{"compound": "Ru", "method": "PBE+D2", "calculated Eg [eV]": 0.00, "experiment": "band gap 0 eV (hexagonal, a metal, no gap)"}
{"compound": "3C-SiC", "method": "HSE06@PBE", "calculated Eg [eV]": 2.26, "experiment": "band gap 2.36 eV (3C, 298 K)"}
{"compound": "Ag3In2BiO6", "space_group": "C2/m", "system": "(010) surface, 15.3 Å film", "method": "r²SCAN", "calculated Eg [eV]": 1.79}
{"compound": "TaP4(101) surface", "space_group": "P4/mmm, No. 123", "system": "5.4 Å film", "method": "GGA-PBE", "calculated Eg [eV]": 0.00}
{"compound": "Tl3Br2I(11-20) surface", "space_group": "P-6m2, No. 187", "system": "6.8 Å film", "method": "GGA-PBEsol", "calculated Eg [eV]": 2.08}
{"compound": "ordered Si1.5Ge0.5C(110) surface", "space_group": "C2221, No. 20", "system": "4.5 Å film", "method": "PW91", "remark": "doubtful: the gap is so narrow that the bands may be crossed or inverted", "calculated Eg [eV]": 0.03}
{"compound": "In2AlGaP4(010) surface", "space_group": "Cm, No. 8", "system": "4.0 Å film", "method": "PBE0@PBE", "calculated Eg [eV]": 3.35, "experiment": "bulk Al0.25Ga0.25In0.5P (alloy, F-43m): band gap 2.25 eV (disordered alloy, at direct-indirect crossover composition)"}
{"compound": "Bi2Ge2O7", "space_group": "Fd-3m, No. 227", "method": "GGA-PBEsol", "calculated Eg [eV]": 1.99}
{"compound": "Cs2AgInCl2F4", "space_group": "I4/mmm, No. 139", "method": "HSE06@PBE", "calculated Eg [eV]": 3.71}
{"compound": "HgSn3(0001) surface", "space_group": "P63/mmc, No. 194", "system": "5.5 Å film", "method": "GGA-PBE", "calculated Eg [eV]": 0.00}
{"compound": "Ti2ZnSi(110) surface", "space_group": "Pmmm, No. 47", "system": "6.8 Å film", "method": "GGA-PBEsol", "calculated Eg [eV]": 0.00}
{"compound": "Sc2AlIn3N6", "space_group": "C2/m, No. 12", "method": "LDA", "calculated Eg [eV]": 2.21}
{"compound": "TaMoCN", "space_group": "P-6m2", "system": "(11-20) surface, 5.8 Å film", "method": "r²SCAN", "calculated Eg [eV]": 0.00}
{"compound": "rock-salt PbTe(110) surface", "system": "11.5 Å film", "method": "GGA-PBE", "calculated Eg [eV]": 0.27, "experiment": "bulk PbTe (cubic, Fm-3m): band gap 0.31 eV (298 K)"}
{"compound": "P2Te3", "space_group": "Pnma, No. 62", "method": "GGA-PBEsol", "calculated Eg [eV]": 0.22}
{"compound": "In12P6As3BiSb2", "space_group": "P1, No. 1", "method": "GGA-PBEsol", "calculated Eg [eV]": 0.00}
{"compound": "Cs2Se3", "space_group": "Cmc21", "system": "(100) surface, 4.1 Å film", "method": "PBE0@PBE", "calculated Eg [eV]": 3.10}
{"compound": "ThAgPO", "system": "slab cut parallel to the (100) plane, about 8 Å thick (on the ordered crystal's own axes), with Sn for the outermost Th", "method": "HSE", "calculated Eg [eV]": 0.00}
{"compound": "Ni3Al4", "space_group": "C2/m", "method": "RPBE", "calculated Eg [eV]": 0.00}
{"compound": "ordered Hf2.5Zr0.5N4", "space_group": "I-4, No. 82", "method": "HSE06@PBE", "calculated Eg [eV]": 2.90}
{"compound": "CoRhAl2", "space_group": "P4/mmm, No. 123", "method": "GGA-PBE", "calculated Eg [eV]": 0.00}
{"compound": "HfMoAs4(010) surface", "space_group": "Cm, No. 8", "system": "6.7 Å film", "method": "r²SCAN", "calculated Eg [eV]": 0.00}
{"compound": "tetragonal ZrO2", "method": "HSE06@PBE", "calculated Eg [eV]": 6.10, "experiment": "band gap 5.8 eV (tetragonal)"}
{"compound": "TlAlPAs(010) surface", "space_group": "Pm, No. 6", "system": "6.2 Å film", "method": "HSE06+D3(BJ)", "calculated Eg [eV]": 1.14}
{"compound": "ScYAlN3", "space_group": "P3m1, No. 156", "method": "GGA-PBEsol", "calculated Eg [eV]": 0.22}
{"compound": "Al4C2Si", "system": "slab cut parallel to the (11-20) plane, about 7 Å thick (on the ordered crystal's own axes), with Ge for the outermost Si", "method": "GGA-PBEsol", "calculated Eg [eV]": 0.25}
{"compound": "ZrSSe", "space_group": "P3m1, No. 156", "system": "2D slab, 1 layer", "method": "HSE06@PBE", "calculated Eg [eV]": 1.51, "experiment": "ZrSSe (P-3m1): band gap 1.46 eV (single crystal, n-type, approximate)"}
{"compound": "ZnSb2O6", "space_group": "P42/mnm, No. 136", "method": "HSE06@PBE", "calculated Eg [eV]": 2.57, "experiment": "band gap 3.38 eV (tri-rutile, single crystal, optical absorption)"}
{"compound": "VNbO4(100) surface", "space_group": "P-421m, No. 113", "system": "7.0 Å film", "method": "LDA", "calculated Eg [eV]": 0.00}
{"compound": "ordered Sn0.5Ge0.5O2(001) surface", "space_group": "P21/c, No. 14", "system": "4.9 Å film", "method": "RPBE", "calculated Eg [eV]": 1.05}
{"compound": "BaTeS2(100) surface", "space_group": "P-421m, No. 113", "system": "14.4 Å film", "method": "r²SCAN", "calculated Eg [eV]": 1.48}
{"compound": "ordered Sn0.5Ge0.5(100) surface", "space_group": "C2/m, No. 12", "system": "10.7 Å film", "method": "r²SCAN+rVV10", "calculated Eg [eV]": 0.00}